First-principles data

With PBEsol, we obtain for Zn₂Pd₃Ti in P4/mmm, No. 123 a compression modulus of 169 GPa. With r2SCAN, we obtain for the (1 1 0) surface of Rh₄Cr in I4/m, No. 87 (4.2 Å thick) a net magnetic moment μ of 0.40 μB/atom. With HSE06, we obtain for a Sn-on-Al substitution (Sn_Al) (site 1 of 2) in calcium monoaluminate in P2₁/m, No. 11 (1/8 substitution) an a of 5.715 Å, a unit-cell parameter b of 3.804 Å, a lattice parameter c of 7.157 Å, an avg. dopant–NN distance (6 neighbors) of 2.156 Å and a relative variation of the volume per atom of 5.614 %. With mTASK, we obtain for a neutral Mg vacancy (next to 4 Mg and 4 Sc) in Mg2ScZn in F-43m (32-atom cell) a density of electronic states g(E) within roughly 0.4 eV on either side of the Fermi level of 0.358 states/eV per atom. With PBEsol, we obtain for GaAl₄N₃As₂ in P1, No. 1 a formation energy per atom of -0.71 eV/atom. With rVV10, we obtain for In4PbGe3Te4 in Pm a cell volume per atom of 34.5 A^3/atom. Calculations on a neutral missing Al atom (v_Al) (site 2 of 3) in Al₃Ir₄Fe in P4/mmm, No. 123 (32-atom supercell, elemental reference states) with r2SCAN+rVV10 yield an E_f of 2.48 eV. Calculations on a Zn-on-Al substitution (Zn_Al) in Al₂Pt₃Zr in P6₃/mmc, No. 194 (1/12 substitution) with LDA (remark: doubtful: it includes the strain energy of another functional's geometry) yield an energy of substitution of 0.95 eV. Calculations on ZrNi2Si2 in I4/mmm with BEEF-vdW yield a density of electronic states g(E) within roughly 0.4 eV on either side of the Fermi level of 0.603 states/eV per atom. With PET-OMat-S (machine-learned potential), we obtain for In₄TaTi₅ in P4/mmm, No. 123 a polycrystalline shear modulus in the Voigt-Reuss-Hill approximation of 39.73 GPa, an E_VRH of 104.9 GPa, an elastic stiffness constant C11 of 159.4 GPa, an elastic stiffness constant C12 of 42.13 GPa, an elastic stiffness constant C13 of 86.91 GPa and an elastic stiffness constant C33 of 126.0 GPa. Calculations on a (101) film of RbIF (about 8 Å thick (on the ordered crystal's own axes)) with PBEsol yield an ionization potential (IP) of 4.24 eV. With HSE06+D3(BJ), we obtain for PtTe2 in P63mc a calculated band-gap energy of 0.00 eV. As measured, PtTe2 (layered 1T, P-3m1) has a band gap of 0.5 eV (monolayer, scanning tunneling spectroscopy). Calculations on BiSO₃F in P2₁/m, No. 11 with SevenNet-0 (machine-learned potential) yield a lowest zone-centre optic mode frequency (negative when imaginary) of 40.84 cm⁻¹. Calculations on AlAg₂BSe₄ in I4̄, No. 82 with PBEsol yield a formation energy per atom of -0.31 eV/atom. Calculations on a Li-on-Pt substitution (Li_Pt) in L12 Pt₃Mn in Pm3̄m, No. 221 (1/24 substitution) with HSEsol yield a density of electronic states g(E) within roughly 0.4 eV on either side of the Fermi level of 0.471 states/eV per atom, a spin polarisation near the Fermi level of 5.74 % and a largest local magnetic moment (spin contribution) of 4.295 μB. With PET-OMAD-S (machine-learned potential), we obtain for AlInPAs in P222₁, No. 17 a Debye temperature (elastic) of 311.5 K. Calculations on the (1 1 0) surface of Pb₃Li₈ in C2/m, No. 12 (12.1 Å thick) with optB86b-vdW (remark: doubtful: it includes the strain energy of another functional's geometry) yield an E_surf of 0.81 J/m^2. With r2SCAN, we obtain for PbGeI₄ in C2/m, No. 12 a calculated band-gap energy of 2.37 eV. With PBEsol, we obtain for ZrLi₂Na₂S₃O in Cm, No. 8 a conduction-band effective mass of 1.39 m_e. With r2SCAN, we obtain for an Ir-on-Si substitution (Ir_Si) in orthorhombic silicon(IV) selenide (1/12 substitution) (remark: doubtful: it includes the strain energy of another functional's geometry) an energy of substitution of 2.44 eV. Calculations on Pb₄CuAuNi₂ in P2/m, No. 10 with HSE06 yield a calculated band-gap energy of 0.00 eV. With HSE06, we obtain for a neutral missing O atom (v_O) (next to 1 In and 2 Ta) in indium orthotantalate in I4₁md, No. 109 (24-atom supercell) a calculated largest spacing between adjacent energy levels near the Fermi level of 2.330 eV and a calculated E_LUMO − E_HOMO of 2.330 eV. With vdW-DF3-opt1, we obtain for Ga substituting for Ag in delafossite AgAlO2 in R-3m (1 in 7) a calculated largest spacing between adjacent energy levels near the Fermi level of 1.189 eV and a calculated E_LUMO − E_HOMO of 1.189 eV. When undoped AgAlO2 (3-layer polytype, R-3m) is measured, the band gap is 3.2 eV (powder, diffuse reflectance). Calculations on the (112̄0) surface of Zn₂Cd₂KAs₃ in R3̄m, No. 166 (10.5 Å thick) with HSE12 yield a calculated band-gap energy of 1.08 eV.